Calculated properties

compound, space group, case, method, remark, volume [Å³ per atom], expt.
TiSi2O6, C222, at 6 GPa, rigid-ion Morse (force field), -, 14.8, -
Cd3Hg2S2Te3, Cm, -, Stillinger-Weber (force field), -, 30.0, -
La2ScFeO6, P4/mmm, -, PET-OMat-S (machine-learned potential), -, 12.9, -
Ba2ScNbO6, "P4/mmm, No. 123", -, r²SCAN, -, 14.1, -
α-quartz GeO2, P3121, +0.75% uniaxial strain along [11-20], MACE-MPA-0 (machine-learned potential), -, 14.4, "unstrained GeO2 (P3121): volume 13.54 Å³/atom (298 K, diffraction)"
InAlN2, P-6m2, at 8 GPa, r²SCAN, -, 12.1, -
6H-SiC, -, -1.5% strain applied along the [0001] axis, non-SCC DFTB (tight binding), -, 10.4, "unstrained SiC (6-layer polytype, P63mc): volume 10.36 Å³/atom (diffraction)"
Ir2B3, C2/m, -, PET-OMAD-S (machine-learned potential), -, 9.9, -
GeSnSTe, "P4/mmm, No. 123", -, r²SCAN, -, 26.3, -
B2 MgRh, -, -, GGA-PBEsol, -, 14.7, volume 14.88 Å³/atom (diffraction)
A15 Zr3Au, Pm-3n, -, MACE-MPA-0 (machine-learned potential), -, 20.6, volume 20.64 Å³/atom (diffraction)
AuCu3Sn4, "C2/m, No. 12", -0.8% (001) biaxial strain, CHGNet 0.3.0 (machine-learned potential), -, 20.4, -
rutile TiO2, -, -, LDA, -, 10.1, volume 10.41 Å³/atom (diffraction)
InTe, "I4/mcm, No. 140", +3% (001) biaxial strain, SevenNet-l3i5 (machine-learned potential), -, 35.4, unstrained InTe (Fm-3m): volume 29.22 Å³/atom (diffraction)
VNbO4, "I-4m2, No. 119", -, MACE-MPA-0 (machine-learned potential), -, 12.9, -
NbRuRhCo, "Pmmm, No. 47", +3% (001) biaxial strain, PET-OMat-S (machine-learned potential), -, 14.4, -
WMoN2I2, P-6m2, -, vdW-DF-cx, -, 16.2, -
pyrite IrTe2, -, +1.5% strain applied along the [111] axis, GGA-PBE, -, 23.4, "unstrained IrTe2 (C2): volume 23.77 Å³/atom (100 K, diffraction)"
Hf2TiGeO8, Cm, -, SevenNet-0 (machine-learned potential), -, 13.3, -
KFeCl3, "Pnma, No. 62", +0.75% (010) biaxial strain, GGA-PBEsol, -, 22.5, unstrained KFeCl3 (Pnma): volume 23.70 Å³/atom (diffraction)
PbSn3O8, "Cmmm, No. 65", -, r2SCAN+rVV10, -, 12.5, -
SnTi3O8, P3m1, -, GGA-PBEsol, -, 25.4, -
KO3Br, R3m, -, PBEsol+D3, doubtful: it relaxed to a cell whose proportions differ from the given one's by over 8%, 15.8, volume 16.95 Å³/atom (diffraction)
stishovite (SiO2), -, -2.4% strain applied along the [110] axis, GGA-PBEsol, -, 7.7, unstrained SiO2 (P42/mnm): volume 7.75 Å³/atom (diffraction)